DFT results

Q: What does HSEsol give for α-LiAlO2 [R-3m]?
A: The calculated energy band gap is 8.27 eV.

Q: What does LDA give for A15 vanadium-gallium?
A: The calculated energy band gap is 0.00 eV.
Experimentally, V3Ga (Pm-3n) has a band gap of 0 eV (a metal, no gap).